Mn3(BO3)2 (Pnnm): theory against experiment

### Curie-Weiss temperature
| source | value | notes |
|---|---|---|
| r2SCAN+U | -106 K | calculated |
| lab | -185 K | kotoite, polycrystal, magnetic susceptibility |

### Volume
| source | value | notes |
|---|---|---|
| HSE06 | 10.44 Å³/atom | calculated |
| r2SCAN+U | 10.47 Å³/atom | calculated |
| r²SCAN | 10.35 Å³/atom | calculated |
| PBE+U | 10.83 Å³/atom | calculated |
| lab | 10.44 Å³/atom | diffraction |
| lab | 10.35 Å³/atom | diffraction |

### Density
| source | value | notes |
|---|---|---|
| r2SCAN+U | 4.07 g/cm³ | calculated |
| r²SCAN | 4.12 g/cm³ | calculated |
| HSE06 | 4.09 g/cm³ | calculated |
| lab | 4.09 g/cm³ | jimboite, calculated from X-ray cell |